DFT results

rVV10 predicts that rock-salt lead monoselenide ((110) plane strained biaxially by +1%, remaining dimensions unchanged) has a lowest optical phonon frequency at Γ (imaginary shown as negative) of 22.50 cm-1.
hybrid DFT (HSE06) gives BaBiO2I (space group I4mm, tetragonal) an atomic volume of 24.8 A^3/atom. When BaBiO2I (Cmcm) is measured, the volume is 24.69 Å³/atom (diffraction).
SevenNet-0 (machine-learned potential) predicts that BaPb3Ga4O10 (space group P1, triclinic) has an atomic volume of 16.3 A^3/atom.
MACE-MPA-0+D3(BJ) (machine-learned potential) gives ordered Sb2Se2Te0.5S0.5 (space group P2/m, monoclinic) (biaxially strained by -0.5% in the (001) plane) a lowest optical phonon frequency at Γ (imaginary shown as negative) of 44.15 cm-1.
hybrid DFT (HSE06) predicts that Rh2Al2Sn (space group P-3m1, trigonal) (lattice parameters set to Rh2In2Sn values) has a lowest optical phonon frequency at Γ (imaginary shown as negative) of 100.2 cm-1.
SevenNet-0 (machine-learned potential) gives ScRhNi2 (space group P4/mmm, tetragonal) (remark: without LO-TO splitting) an ω_max(Γ) of 230 cm-1.
TASK predicts that ordered GaAs0.2Sb0.8 (space group I-4m2, tetragonal) has a theoretical band gap of 0.68 eV. Experimentally, GaAs0.2Sb0.8 (alloy, F-43m) has a band gap of 0.68 eV (polycrystal, 300 K, optical).
DFT (PBEsol) predicts that moganite (SiO2) (space group C2/c) (+1.5% biaxial strain in the (100) plane) has a theoretical minimum direct band gap of 5.883 eV. In the lab, unstrained SiO2 (P42/mnm) shows an optical gap of 8.75 eV (single crystal, 290 K, optical absorption threshold).